DFT results

HSE06 run on ordered K₀.₂₅Rb₀.₇₅LiTe (space group I4mm), -1.5% equibiaxial strain in (001), other strain components zero finished: computed band gap = 3.19 eV
N12-SX run on Zr₂TiS₄Se₂ (space group P3m1), under uniaxial strain of +3% in the [112̄0] direction, other dimensions fixed finished: computed band gap = 0.74 eV
PBEsol+DMFT run on Ni₇Sn (space group P6̄m2), -1.2% (0001) biaxial strain finished: computed band gap = 0.00 eV
WC run on Mg₅HgS₄Se₂ (space group P3m1) finished: computed band gap = 1.36 eV
HSE06 run on BaPbSeTe (space group R3m) finished: computed band gap = 2.25 eV
SOGGA run on Ga₆N₃As₂Sb (space group Cm) finished: computed band gap = 0.00 eV
HSE06 run on NbVNi4 (space group Pmmn) finished: computed band gap = 0.00 eV
optB86b-vdW run on Ce₂AsCl₂I (space group P4mm), [001] axis strained uniaxially by +3% finished: computed band gap = 0.00 eV
HSE06 run on Fe₆Co (space group R3̄m), at a pressure of 3 GPa finished: computed band gap = 0.00 eV
HSE06 run on MoO₃ (space group Cmcm), [100] axis strained uniaxially by -2% finished: computed band gap = 1.08 eV [expt.: unstrained MoO3 (Pnma): band gap 2.9 eV]
GW (G0W0@PBEsol) run on Cu3ClI2 (space group Imm2) finished: computed band gap = 1.89 eV
HSE06+D3 run on C₃H₉ClSn (space group P2₁/m) finished: computed band gap = 6.05 eV
LDA run on K₂NaSbO₄ (space group I4̄) finished: computed band gap = 2.56 eV
HSE06 run on In₃AlN₃As (space group P3m1) finished: computed band gap = 0.00 eV
HSE06 run on SnO2 (space group Pbca) finished: computed band gap = 3.02 eV [expt.: SnO2 (P42/mnm): band gap 3.6 eV (bulk)]
HSE06 run on BaZn₂As₂ (space group P3̄m1), +2% (0001) biaxial strain finished: computed band gap = 0.43 eV [expt.: unstrained BaZn2As2 (tetragonal ThCr2Si2-type (beta), I4/mmm): band gap 0.23 eV (ceramic, four-probe dc conductivity)]
r2SCAN run on BaSrZr2O6 (space group Pmma), Pmma order with 33% unlike pairs finished: computed band gap = 3.94 eV
HSE06+D3 run on ZrS₃ (space group Cmcm), at a pressure of 4.5 GPa finished: computed band gap = 1.58 eV [expt.: ZrS3 (monoclinic, P21/m) at ambient pressure: optical gap 2.17 eV (single crystal, optical transmission)]
HSE06 run on Ir₅Al₇ (space group P3m1) finished: computed band gap = 0.00 eV
HSE06 run on Mg₂AlBiO₆ (space group R3), +1.6% (0001) biaxial strain finished: computed band gap = 3.08 eV
r2SCAN run on CrSn₂ (space group P6₂22), +1.5% equibiaxial strain in (0001), other strain components zero finished: computed band gap = 0.00 eV
PBEsol run on Pt3Ni5 (space group R-3m), at 2.5 GPa finished: computed band gap = 0.00 eV
rSCAN run on Ti₂Ta₂Cr₂C₃ (space group C2/m) finished: computed band gap = 0.00 eV
PBEsol run on SiO₂ (space group P2₁2₁2₁), -0.5% (001) biaxial strain finished: computed band gap = 5.56 eV [expt.: unstrained SiO2 (α-quartz, P3121): band gap 8.9 eV]